Ga₃AlO₆ (Cm), neutral missing O atom (V_O) (site 6 of 6), simulation box of 30 atoms | HSE06@PBE | calculated widest gap near the Fermi level: 3.588 eV | calculated gap between filled and empty levels: 3.588 eV [experiment: Al0.5Ga1.5O3 (alloy, monoclinic beta, C2/m): band gap 5.15 eV (film, XPS energy loss onset)]
GaAl4As4Sb (R3m), (11-20) surface, 6.2 Å film | PBE | mean distance to the nearest neighbour: 2.493 Å | distance between the film's outermost nuclei: 5.019 Å | shortest distance between two atoms: 2.449 Å
B4 MgS(101̄0) surface, 13.9 Å thick layer | LAK | surface energy: 0.68 J/m²
HfZr₅N₄ (Pm) | rSCAN (remark: doubtful: it includes the strain energy of another functional's geometry) | energy of formation: -1.66 eV per atom
Ta₂Nb₃WC₆(100) surface (C2/m), 14.1 Å thick layer | r2SCAN (remark: doubtful: it includes the strain energy of another functional's geometry) | surface energy: 3.07 J/m²
TaMoN₂ (P6̄m2), neutral missing Mo atom (V_Mo), 36-site supercell, all Δμ = 0 relative to the elemental phases | PET-OMAD-S (machine-learned potential) | defect formation energy: -0.05 eV
layered LiCoO2 (R-3m), neutral Li interstitial, 28-atom cell | WC (remark: doubtful: the moment doesn't fit the electron count, so bands are partly filled on this k-mesh) | net spin moment of the cell: 0.826 μB | largest spin moment on one atom: 0.142 μB
V₂AlC MAX phase, substitutional Sn impurity at the Al site (Sn_Al), 1 out of 8 | PBEsol | substitution energy: 0.49 eV
Sn₃S₅Se (Cm), 2D form, 2 layers thick | PBEsol+D3(BJ) (remark: doubtful) | ionization potential: 6.12 eV
HfZrO4 (Pmmn), (010) surface, 7.2 Å film | r2SCAN | electron affinity: 2.17 eV
monoclinic CoSb2 (P21/c), (001) surface, 5.8 Å film | PBEsol | density of states within about 0.2 eV of the Fermi level: 0.619 states/eV per atom
GeSb₂Se₄ (R3m), 2D form, 2 layers thick | HSEsol (remark: doubtful: the step to a band edge, which was taken from another method's bands, may not hold here) | calculated band gap: 0.00 eV
SnGeS₃Se (P1), substitutional As impurity at the S site (As_S) (site 1 of 3), 1 out of 18 | PBEsol | substitution energy: 1.38 eV
Ga₃P₂As(112̄0) surface (P3m1), 3.9 Å thick layer | PBEsol | electron affinity: 3.71 eV
PtZnO2 (P4/nmm), sheet, 3 layers | PBE (remark: doubtful: the result may have an error that comes from the set-up or the analysis) | mean electron mass: 0.15 electron masses
Sb, (112̄0) surface slab, ca. 11 Å thick, outermost antimony exchanged for tin | PBEsol | work function: 4.10 eV